Computed values

Q: What does r2SCAN give for In$_{4}$BAs$_{2}$PSb$_{2}$ (space group Cm)?
A: The density is 5.540 g cm⁻³, the mean NN distance is 2.439 Å, the unit-cell parameter a is 14.04 Å, the lattice constant b is 4.204 Å, the c is 10.34 Å and the β angle of the conventional unit cell is 118.5 deg.

Q: What does PET-OMAD-S (machine-learned potential) give for AgInSb (space group Ima2)?
A: The lowest ω$_{opt}$(Γ) (< 0 if imaginary) is 31.99 1/cm.

Task: estimate the optB88-vdW result for Sb$_{4}$Se$_{3}$ (space group Pnma) (under 2 GPa).
Answer: theoretical VBM–CBM gap 0.7 eV

Task: estimate the vdW-DF result for CaMg2Te3 (space group Immm).
Answer: average electron effective mass 0.34 m_e

In the lab, Mn2CoGa (F-43m) shows a saturation moment per atom of 0.505 μB (polycrystal, SQUID magnetometry at 5 K in 5 T).
Q: What does PBEsol+SOC give for Mn2CoGa (space group F-43m) (remark: doubtful: the run may have ended in a false, metastable or unconverged electronic or spin state)?
A: The magnetic moment per atom is 1.8 μB/atom.

Q: What does MACE-MPA-0 (machine-learned potential) give for Pd$_{2}$In (space group Fd$\bar{3}$m)?
A: The G$_{H}$ is 22.36 GPa, the polycrystalline Young's modulus (Hill) is 62.61 GPa, the elastic stiffness c11 is 124.1 GPa, the elastic stiffness c12 is 94.35 GPa, the elastic stiffness c44 is 29.40 GPa and the ν (Hill average) is 0.400.

Task: estimate the PBEsol result for Ta$_{4}$NiCo (space group I422).
Answer: cell volume per atom 15 A^3/atom

Q: What does HSE06 give for MoPt$_{2}$Cu (space group P4/mmm)?
A: The bulk modulus K is 236 GPa.

Q: What does r2SCAN give for RuPtO4 (space group Cmmm) (remark: without LO-TO splitting)?
A: The highest phonon wavenumber at q = 0 (without LO–TO splitting) is 734 1/cm.

As measured, unstrained GdVO4 (I41/amd) has a volume of 13.63 Å³/atom (diffraction).
Task: estimate the r2SCAN result for GdVO4 (space group P4/nbm) (-1% uniaxial strain along [110]).
Answer: cell volume per atom 12 A^3/atom

In experiments on BaSi2 (Pnma) at ambient pressure, the longitudinal speed of sound is 4.1 km/s (measured sound velocity).
Q: What does r2SCAN give for EuGe2-type BaSi$_{2}$ (under 1 GPa)?
A: The elastic stiffness c13 is 32.10 GPa, the elastic stiffness c33 is 89.13 GPa, the elastic stiffness c44 is 54.17 GPa, the ν (Hill average) is 0.210, the speed of sound (longitudinal, polycrystalline) is 5.230 km s⁻¹ and the polycrystalline transverse sound velocity is 3.170 km s⁻¹.

Q: What does r²SCAN-L give for Hf$_{2}$ZrCuN (space group P4/mmm) (in the Hf$_{2}$ZrAgN lattice)?
A: The electronic DOS in a window of about ±0.2 eV centered on the Fermi energy is 0.467 states/eV per atom.